Simulation summary

When Cl3H4NSn (space group R3) is calculated with HSE, the electron band mass is 0.80 m_0.
We ran r²SCAN on AlGaMgSSe2Te (space group P1) (P1 ordered phase, 67% dissimilar pairs) and found that its E − E(P1 order, 100% unlike pairs) is 1.567 meV atom⁻¹.
We ran r2SCAN+D3(BJ) on C24H18NPS (space group P-1) (at 1 GPa) and found that its volume is 9.5 Å3/atom. In experiments on C24H18NPS (P-1) at ambient pressure, the volume is 10.67 Å³/atom (293 K, diffraction).
When Ru6CoSi7 (space group P4/mmm) is calculated with BEEF-vdW, the formation energy from the elements is -0.58 eV per atom.
We ran LDA on TiSnPt10P2 (space group I4/mmm) and found that its average DOS within approximately ±0.4 eV of the Fermi level is 0.547 states/eV per atom.
When NaAlSe2 (sodium aluminum selenide) (space group I-42d) is calculated with optB86b-vdW, the electron band mass is 0.23 m_0.
When the Ta-Rh compound Ta5Rh (space group Cmmm) (uniaxial strain ∥ [100]: +2%) is calculated with LDA (remark: doubtful: the average over energy may be far from the value at the Fermi level itself, and can even change the other way), the average DOS within approximately ±0.2 eV of the Fermi level is 0.719 states/eV per atom.
We ran SevenNet-0 (machine-learned potential) on LaLu2O4 (space group Cmcm) and found that its Hill shear modulus is 37.45 GPa, its isotropic Young's modulus in the Voigt–Reuss–Hill (VRH) scheme is 102.4 GPa, its Poisson's ratio νH in the Hill approximation is 0.367, its longitudinal wave speed cL in a polycrystal is 4.397 km s⁻¹, its transverse elastic wave velocity in the polycrystal is 2.017 km s⁻¹ and its Debye temperature from elastic constants is 279.1 K.
We ran SCAN+rVV10 on RuSeTe (space group P2/m) and found that its formation energy from the elements is -0.38 eV per atom.
We ran r²SCAN on GeNV3 (space group Cmcm) and found that its lattice parameter along the a axis is 3.029 Å, its b lattice parameter is 10.04 Å, its c-axis length is 7.733 Å, its crystallographic density Dx is 6.767 g/cm^3, its average nearest-neighbor distance is 2.102 Å and its min. V–1NN distance is 1.965 Å.
We ran HSE on Ba2NiF6 (space group P-3m1) and found that its lattice parameter along the a axis is 5.778 Å, its c-axis length is 4.520 Å, its crystallographic density Dx is 5.684 g/cm^3 and its average nearest-neighbor distance is 2.180 Å.
When Pt5SSe8Te (space group P3m1) is calculated with vdW-DF2, the average DOS within approximately ±0.4 eV of the Fermi level is 0.266 states/eV per atom.